GGA-PBEsol run on monoclinic Cd3S3SeZn [Cm] finished: E_form = -0.63 eV/atom
GGA-PBEsol run on Sc2GaBAl4N8 [I-4m2] finished: volume per atom = 10.9 Å³ per atom
AM05 run on trigonal Cd2Te3Zn [P3m1], (11-20) face, 9.1-Å-thick slab finished: calculated E_g = 1.63 eV
GGA-PBE run on 2H-AlP finished: volume per atom = 20.9 Å³ per atom
PBE0 run on 4H-SZn, (11-20) face, 5.7-Å-thick slab finished: valence band maximum below the vacuum level = 7.21 eV; vs measured: SZn (phase not stated): ionisation energy = 7.5 eV (photothreshold)
DFT-LDA run on tetragonal C2GeSi4Sn [I-4] finished: θ_D from the mean sound velocity = 601.0 K
HSE06 hybrid DFT run on Janus SSeSn [P3m1], arsenic substitutional on selenium (As_Se), 16.7% As doping (remark: doubtful) finished: net spin magnetic moment per cell = 0.000 μB, highest spin moment of any atom = 0.000 μB
DFT-LDA run on rhombohedral InSbSe2Te [R3m], neutral tellurium vacancy (V_Te), pure-element reservoirs, 35-atom supercell (remark: doubtful: it includes the strain energy of another functional's geometry) finished: defect formation enthalpy ΔH_f = 1.37 eV
WC run on cubic Hf3InN4 [Pm-3m], tin substitutional on indium (Sn_In), sublattice concentration 1/4 (remark: doubtful: it includes the strain energy of another functional's geometry) finished: ΔE_sub = 0.92 eV
MACE-MPA-0+D3(BJ) (machine-learned potential) run on rhombohedral Al3As3GaSb [R3m] finished: volume per atom = 24.1 Å³ per atom
SevenNet-l3i5 (machine-learned potential) run on monoclinic Co2GeSi [P2_1], (001) face, 17.9-Å-thick slab finished: surface energy γ = 1.59 J m⁻²
HSE06@PBE run on ferroelectric LiNbO3 [R3c], (11-20) face, 10.3-Å-thick slab finished: calculated E_g = 5.05 eV; vs measured: bulk LiNbO3 (R3c): optical gap = 3.91 eV (UV absorption edge at an absorption coefficient of 20 cm-1)
GGA-PBE run on monoclinic GeN4SiSn [Cm], neutral germanium on the tin site (Ge_Sn), 28-atom supercell finished: mean outward relaxation of the nearest neighbours around the defect = -0.091 Å, maximum host-atom displacement Δr_max = 0.113 Å
r2SCAN meta-GGA run on orthorhombic HfPtSi2 [Pmc2_1], (010) face, 13.6-Å-thick slab finished: calculated E_g = 0.00 eV
GGA-PBEsol run on monoclinic InN2Sc [Cm], germanium substitutional on nitrogen (Ge_N) (site 2 of 6), sublattice concentration 1/18 (remark: doubtful: the moment doesn't fit the electron count, so bands are partly filled on this k-mesh) finished: net spin magnetic moment per cell = 0.771 μB, highest spin moment of any atom = 0.128 μB
HSE06@PBE run on 4H-ZnSe [P63mc], (10-10) surface, 3.5 Å film finished: calculated E_g = 3.17 eV; vs measured: bulk ZnSe (zincblende, F-43m): band gap = 2.7 eV (298 K)
r2SCAN meta-GGA run on Mn4Sb3As [P-6m2] (remark: doubtful: it includes the strain energy of another functional's geometry) finished: ΔH_mix relative to MnSb (P63/mmc) and MnAs (P63/mmc) = 27.21 meV/atom
revPBE run on monoclinic In2Sn [C2/m], (010) face, 8.4-Å-thick slab (remark: doubtful: the k-mesh, or the interpolation on it, may be too coarse) finished: electronic DOS in a window of about ±0.2 eV centered on the Fermi energy = 0.605 states/eV per atom
GGA-PBE run on monoclinic Al2CuTi3 [P2/m], (001) face, 13.6-Å-thick slab finished: E_vac − E_F = 4.41 eV
SevenNet-0 (machine-learned potential) run on orthorhombic BaCaMg2Zn2 [Amm2] finished: E_form = -0.15 eV/atom
r2SCAN+D3(BJ) run on monoclinic Hf3S5Se3Zr [Cm] finished: lattice parameter a = 24.93 Å, b-axis length = 3.683 Å, c = 6.377 Å, theoretical density = 5.998 g/cm³, average distance from each atom to its closest neighbor = 2.573 Å, β angle of the conventional unit cell = 104.5 degrees
HSE06@PBE run on monoclinic BaS2Sn [P2_1/c], (010) face, 12.1-Å-thick slab finished: calculated min. direct gap = 2.674 eV; vs measured: bulk BaS2Sn (monoclinic, P21/c): band gap = 2.4 eV
r2SCAN meta-GGA run on MoNbReS6, neutral sulfur vacancy (V_S) (next to 2 Nb and 1 Re) in a sheet, pure-element reservoirs, 27-atom supercell finished: defect formation enthalpy ΔH_f = 2.75 eV
DFT-LDA run on monoclinic In2Ni3Sb2 [C2/m], (001) face, 14.9-Å-thick slab (remark: doubtful: it includes the strain energy of another functional's geometry) finished: surface energy γ = 0.88 J m⁻²
DFT-LDA run on trigonal Bi2Ga2InSb [P3m1], silicon substitutional on gallium (Si_Ga) (next to 4 Bi), sublattice concentration 1/8 finished: electronic DOS in a window of about ±0.4 eV centered on the Fermi energy = 0.147 states/eV per atom
GGA-PBE run on Cu3Au-type MnNi3, (111) face, 4.1-Å-thick slab finished: E_vac − E_F = 4.71 eV
r2SCAN+D3(BJ) run on tetragonal Br2Ca2CuO2 [I4/mmm], nanosheet, 2-layer finished: E_vac − E_F = 5.50 eV
PET-OMAD-S (machine-learned potential) run on orthorhombic Cu2KNaS8Y4 [Amm2] finished: K_0 = 55 GPa
GGA-PBEsol run on B11 ZrAg [P4/nmm], (110) surface, 9.7 Å film finished: electronic DOS in a window of about ±0.2 eV centered on the Fermi energy = 0.826 states/eV per atom
GFN1-xTB (tight binding) run on orthorhombic Al3AsP2 [Cmc2_1] finished: K_0 = 69 GPa
PBE+D3 run on rhombohedral Sb2Te3 [R-3m], nanosheet, 1 ML finished: CBM depth below vacuum = 4.15 eV
DFT-LDA run on tetragonal InN2Y [I4_1/amd], (001) face, 9.3-Å-thick slab (remark: doubtful: it includes the strain energy of another functional's geometry) finished: surface energy γ = 1.27 J m⁻²